DFT results

1. InSbSe (P3m1): HSE06 theoretical bandgap 0.37 eV
2. K3InF6 (Pn-3, cubic): r2SCAN theoretical direct gap E_g^dir 6.40 eV
3. spinel MnCr2S4: r2SCAN mean atomic volume 18.4 Å^3/atom [measured: volume 18.45 Å³/atom (diffraction)]
4. Y2ZnSe4 (Pnma): r²SCAN+rVV10 mean atomic volume 27.0 Å^3/atom
5. KPt6Si4 (P6/mmm, hexagonal): r2SCAN theoretical bandgap 0.00 eV
6. Li3Hf2ZrIr3Si3 (P3m1), (11-20) surface: r2SCAN surface energy per unit area 1.83 J/m²
7. Mg2CrN3 (P-1): r2SCAN enthalpy of formation -0.75 eV/atom
8. NiV2O6 (C2/c, monoclinic): r²SCAN+U (remark: the magnetic order is undecided) net magnetic moment μ 0.22 μB per atom
9. ordered Mg0.5Hg0.5SnAs2 (I-4, tetragonal): r²SCAN+rVV10 ρ_calc 5.71 g/cm³, energy relative to competing phases 13 meV/atom, cohesive energy E_c 2.93 eV/atom
10. PaTcTe6SO16(SO4)3 (P1, triclinic): r²SCAN+rVV10 ρ_calc 4.94 g/cm³, energy relative to competing phases 62 meV/atom, cohesive energy E_c 4.48 eV/atom
11. Ca5Sc2O8 (C2/m, monoclinic): r2SCAN net magnetic moment μ 0.00 μB per atom
12. La2SnS5 (Pbam, orthorhombic): r²SCAN+rVV10 enthalpy of formation -1.82 eV/atom
13. YGeTe3 (P-31m): r2SCAN ρ_calc 5.10 g/cm³, energy relative to competing phases -14 meV/atom, cohesive energy E_c 3.85 eV/atom
14. Sc2FeGe2 (C2/m, monoclinic): r2SCAN bulk modulus B_0 102 GPa
15. TmTaC2 (Pnma, orthorhombic): r2SCAN enthalpy of formation -0.65 eV/atom
16. chalcopyrite-type ZnSnP2: r²SCAN+rVV10 bulk modulus B_0 76 GPa [measured: bulk modulus 69.4 GPa (chalcopyrite, 298 K)]